| crystal | space group | case | lab value | method | remark | maximum atom-resolved spin moment [μ_B] |
|---|---|---|---|---|---|---|
| VAgBaTe3 | #11 | (010)-oriented surface, 8.5 Å film | - | MS1 | - | 2.403 |
| K2VBr6 | C2/m | - | - | HSE06 | - | 1.067 |
| rock-salt CrN | - | - | ordered moment = 2.4 μB (for Cr, in the orthorhombic phase below the Néel point, by neutron diffraction) | LDA | not the ground state; doubtful: the result may owe much to the strain of another method's geometry | 2.001 |
| VSr3Si2O8 | #164 | neutral Sr vacancy (Vac_Sr) (23-fold site), 42-atom cell | - | PBEsol | doubtful: the cell's symmetry or starting geometry may have kept it from a lower structure | 1.812 |
| ordered Sr0.5Ca0.5Ni2F6 | #12 | - | - | r2SCAN+rVV10 | - | 1.757 |
| dolerophanite (Cu2SO5) | - | - | ordered moment = 0.86 μB (monoclinic dolerophanite, for Cu, 1.5 K, neutron powder diffraction) | r2SCAN+D3(BJ)-ATM | - | 0.703 |
| trirutile-type Ta2MgO6 | - | substitutional Mo impurity at the Mg site (MoMg), 1 in 4 | - | r2SCAN+rVV10 | doubtful: differences from other cells or methods may come from unequal k-meshes, smearings or other settings | 1.360 |
| UBaTe4 | #12 | - | - | PBEsol | doubtful: the k-mesh, or the interpolation on it, may be too coarse | 2.122 |
| SrBPO5 | #152 | neutral interstitial H atom (H_i), 24-atom cell | - | r2SCAN | doubtful: differences from other cells or methods may come from unequal k-meshes, smearings or other settings | 0.677 |
| RuVBaO6 | #149 | (11-20)-oriented surface, 5.1 Å film | - | PBEsol | not the ground state | 0.431 |
| NbVO4 | #35 | (100)-oriented surface, 6.6 Å film | - | HSE06 | - | 1.186 |
| NiRb3O2 | - | (100)-oriented film, about 9 Å thick, with K for the outermost Rb | - | r2SCAN | - | 0.938 |
| NiPdF6 | #148 | - | - | PBEsol+U | - | 1.774 |
| ordered Ga0.4Al0.6P0.2As0.8 | #44 | neutral antisite Al on the As sublattice (AlAs) (site 2 of 4), 30-atom cell | - | LDA | - | 0.022 |
| CoRuZrSc | #99 | - | - | mBEEF | doubtful | 1.193 |
| WNiO4 | #14 | - | WNiO4 (P2/c): ordered moment = 2.25 μB (single crystal, for Ni, single-crystal neutron diffraction) | BEEF-vdW | - | 1.536 |
| NaNiO6I | P312 | (11-20) surface, 9.9 Å film | - | EV93 | - | 0.832 |
| CrCuSr2O3S | #129 | (100)-oriented surface, 7.7 Å film | - | HSE06 | - | 2.519 |
| AlCuCe | #189 | - | - | r2SCAN | - | 0.697 |
| MnKRbF6 | #216 | - | - | r2SCAN+rVV10 | - | 2.569 |
| AlFeSr2O6 | #123 | substitutional Zn impurity at the Al site (ZnAl), 1 in 4 | - | HSE06 | - | 3.193 |
| CoMgLiNaF6 | #146 | - | - | r2SCAN+rVV10 | - | 2.768 |
| TaBi3O7 | #20 | substitutional W impurity at the Ta site (WTa), 1 in 4 | - | r2SCAN+D3(BJ) | doubtful: differences from other cells or methods may come from unequal k-meshes, smearings or other settings | 0.413 |
| Al3MoW2N6 | #156 | neutral N vacancy (VN) (site 4 of 6), 48-atom cell | - | HSE06 | - | 0.918 |
| Ga3Co4Hf2 | #12 | (010)-oriented surface, 6.4 Å film | - | PBEsol | doubtful | 0.222 |
| ilmenite TiNiO3 | #148 | - | ordered moment = 2.25 μB (powder, for Ni, neutron diffraction) | EV93 | not the ground state | 1.571 |
| Cu2MnMgS4 | #121 | (100)-oriented surface, 8.0 Å film | - | r2SCAN+rVV10 | - | 4.155 |
| Cr2Ba3S6 | #167 | - | - | BEEF-vdW | not the ground state | 2.969 |
| wolframite-type MoNiO4 | - | - | MoNiO4 (C2/m): ordered moment = 1.45 μB (for Ni, 1.5 K, neutron powder diffraction) | AM05 | not the ground state | 1.483 |
| NiBF5 | #15 | - | - | r2SCAN | not the ground state | 1.767 |
| In2Al4P5Sb | P3m1 | neutral Cu interstitial, 36-atom cell | - | r2SCAN | - | 0.085 |
| LiVSi2O6 | C2/c | - | - | r2SCAN | - | 1.632 |